Calculated properties

When orthorhombic Ru2NiAl3 (Cmmm, No. 65) is calculated with r²SCAN, the density of states N(E) averaged over approximately EF ± 0.2 eV is 0.234 states/eV per atom, the Drude plasma energy ħω_p averaged over directions is 4.978 eV and the directionally averaged resistivity–mean free path product is 15.10 10⁻¹⁶ Ω m².

When tetragonal Pt4Pd6LiNi (I4/mmm, No. 139) is calculated with optB86b-vdW+SOC, the calculated VBM–CBM gap is 0.00 eV.

We ran HSE on β-Cu2HgI4 (under uniaxial strain of +1.5% in the [001] direction) and found that its a-axis length is 6.146 Å, its unit cell dimension c is 12.81 Å, its ρ is 5.736 g/cc, its average nearest-neighbor distance is 2.673 Å, its minimum first-shell coordination distance d_min of I is 2.645 Å and its longest I bond length in the first coordination shell is 2.837 Å. In the lab, unstrained Cu2HgI4 (I-42m) shows a = 6.092, c = 12.243 Å (diffraction). In the lab, unstrained Cu2HgI4 (tetragonal (red), I-42m) shows a density of 6.116 g/cm³.

When rhombohedral CaAl2As2 (R-3m, No. 166) is calculated with DFT-LDA, the atomic volume is 22.3 Å³/atom.

When cubic YCu2Pb (Fm-3m, No. 225) is calculated with r²SCAN, the density of states N(E) averaged over approximately EF ± 0.2 eV is 0.315 states/eV per atom and the Fermi velocity averaged over the Fermi surface is 9.081 10⁵ m/s.

When cubic TiRuCoGa (F-43m, No. 216) (at 8 gigapascals) is calculated with r²SCAN, the density of states N(E) averaged over approximately EF ± 0.2 eV is 0.105 states/eV per atom.

We ran HSE on rhombohedral HgZn3Te4 (R3m, No. 160) and found that its atomic volume is 30.5 Å³/atom.

When triclinic MgZn4Te2Se3 (P1, No. 1) is calculated with r²SCAN, the reciprocal of the direction-averaged inverse hole effective mass is 0.355 m₀, the Γ-point frequency of the computational cell's topmost phonon branch is 289.5 cm^-1 and the mixing energy relative to MgZn4Se5 and MgZn4Te5 in the I-4 structure is 19.85 meV atom⁻¹.

When MgGa2Se4 (Fd-3m) is calculated with r²SCAN, the CBM effective mass is 0.36 m₀.

When tetragonal GaMoO4F (P4/nmm, No. 129) is calculated with r²SCAN (remark: without LO-TO splitting), the highest-frequency Γ mode without LO–TO splitting is 999 cm^-1.

When cubic Ca2AuP (Fm-3m, No. 225) is calculated with PET-OMat-S (machine-learned potential), the isotropic aggregate VP is 3.970 km/s, the transverse wave speed cT in a polycrystalline solid is 2.174 km/s and the Debye temperature (elastic) is 253.3 K.

We ran SCAN+rVV10 on orthorhombic La2AgCu3 (Pmm2, No. 25) (remark: doubtful: it includes the strain energy of another functional's geometry) and found that its E_f is -0.23 eV/atom.

We ran GGA-PBEsol on Gd3ScS (Pm-3m) and found that its ρ is 6.354 g/cc, its average nearest-neighbor distance is 2.834 Å, its a-axis length is 5.234 Å and its ⟨dNN⟩ (S site, 6-fold coordination) is 2.617 Å.

We ran DFT-LDA on cubic MgScNiCu (F-43m, No. 216) and found that its density of states N(E) averaged over approximately EF ± 0.2 eV is 0.671 states/eV per atom and its Fermi velocity averaged over the Fermi surface is 5.323 10⁵ m/s.

When InGa2AlO6 (R-3) (+0.75% biaxial strain in the (0001) plane) is calculated with r²SCAN+D3(BJ)-ATM, the atomic volume is 10.5 Å³/atom.

When trigonal PtZn2 (P-3m1, No. 164) is calculated with vdW-DF3-opt1 (remark: doubtful), the Fermi velocity averaged over the Fermi surface is 7.891 10⁵ m/s.

When tetragonal Ti2Pt (I4/mmm, No. 139) is calculated with DFT-LDA, the bulk elastic modulus is 189 GPa.

When WIrGe (F-43m) is calculated with PET-MAD-S 1.6 (machine-learned potential), the bulk elastic modulus is 208 GPa.

We ran r²SCAN on triclinic Ag4C2S5O (P1, No. 1) and found that its CBM effective mass is 0.67 m₀.

We ran HISS on trigonal Ti2PtSSe5 (P3m1, No. 156) (at 4 gigapascals) and found that its calculated VBM–CBM gap is 0.00 eV.

We ran HISS on delta-Al3Ni2 (under uniaxial strain of -1% in the [11-20] direction) and found that its calculated VBM–CBM gap is 0.00 eV.

We ran r²SCAN on cubic WO3 (+1.2% (111) biaxial strain) and found that its lowest Γ-point phonon frequency excluding acoustic modes (imaginary reported as negative) is -323.6 cm^-1.

When tetragonal TaPt3 (P4/mmm, No. 123) is calculated with r²SCAN, the electrical resistivity at 300 K is 11.8 μΩ-cm.

When trigonal Ga5AlN4Sb2 (P3m1, No. 156) is calculated with BEEF-vdW, the atomic volume is 17.4 Å³/atom.